Simulation summary

At the GGA-PBEsol level, tetragonal MgP$_{2}$O$_{6}$ [P4$_{2}$/mnm] shows an average electron effective mass of 0.47 mₑ.
At the PET-OMat-S (machine-learned potential) level, wurtzite CdTe (remark: without LO-TO splitting) shows a top zone-centre optical mode of 134 cm⁻¹. As measured, CdTe (F-43m) has a highest zone-centre phonon of 141 cm⁻¹ (Raman scattering).
At the GGA-PBEsol level, monoclinic PtNi$_{3}$GeSi$_{3}$ [Pm] shows a density of electronic states g(E) within roughly 0.2 eV on either side of the Fermi level of 0.293 states/eV per atom.
At the r²SCAN level, cubic Ni$_{5}$ZnO$_{8}$ [F-43m] shows a magnetization M of 0.14 μB/atom.
At the MACE-MPA-0 (machine-learned potential) level, rhombohedral HgCuC$_{2}$O$_{6}$ [R-3] (remark: without LO-TO splitting) shows a top zone-centre optical mode of 1305 cm⁻¹.
At the GGA-PBEsol level, rhombohedral NiO [R-3m] (uniaxial strain ∥ [11-20]: +1.5%) shows a volume of 8.8 Å³ per atom. As measured, unstrained NiO (Fm-3m) has a volume of 9.12 Å³/atom (diffraction).
According to r²SCAN, cubic BaSnO3 [Pm-3m] (remark: doubtful: it includes the strain energy of another functional's geometry) has a formation energy from the elements of -2.50 eV atom⁻¹.
According to SevenNet-l3i5+D3(BJ) (machine-learned potential), tetragonal Hf$_{2}$PtNiGe$_{2}$ [P-4m2] has a G$_{Hill}$ of 46.54 GPa, a Hill Young's modulus E$_{H}$ of 127.6 GPa, a C11 of 227.8 GPa, a C12 of 118.7 GPa, a C13 of 140.9 GPa and a C33 of 233.4 GPa.
According to optB88-vdW, trigonal Pb$_{5}$C$_{3}$Ge$_{2}$ [P3m1] has a formation energy from the elements of 1.05 eV atom⁻¹.
At the GFN1-xTB (tight binding) level, rock salt PbSe [Fm-3m] shows a volume of 26.0 Å³ per atom. Experimentally, it has a volume of 28.71 Å³/atom (diffraction).
At the GGA-PBEsol level, rhombohedral Al$_{5}$PAs$_{2}$Sb$_{2}$ [R3m] shows a hole eff. mass (directional harmonic avg.) of 0.259 mₑ.
According to PET-OMAD-S (machine-learned potential), monoclinic In$_{6}$S$_{7}$ [P2$_{1}$/m] has a formation energy from the elements of -0.55 eV atom⁻¹.
At the GGA-PBEsol level, tetragonal CuIn$_{2}$PS$_{2}$ [I-4m2] (under 3 GPa) shows a volume change of -3.782 %.
According to LDA, tetragonal Ba$_{2}$ZrTiO$_{6}$ [P4/mmm] (+3% [110] uniaxial strain, lateral dimensions fixed) has a theoretical E$_{g}$ of 1.66 eV. When unstrained Ba2ZrTiO6 (alloy, Pm-3m) is measured, the band gap is 3.3 eV (diffuse reflectance).
At the GGA-PBE level, 4H-SrMnO3 [P63/mmc] (remark: not the ground state) shows a largest atomic spin magnetic moment of 2.593 μB. In experiments on SrMnO3 (Pm-3m), the ordered moment is 2.6 μB (for Mn, 77 K, neutron diffraction).
According to MEAM (force field), rhombohedral PtFe [R-3m] (-1% equibiaxial strain in (0001)) (remark: not the ground state) has an energy difference ΔE with respect to the unstrained lattice of 3.157 meV atom⁻¹ and a half-trace of the in-plane stress tensor (compression negative) of -3.808 GPa.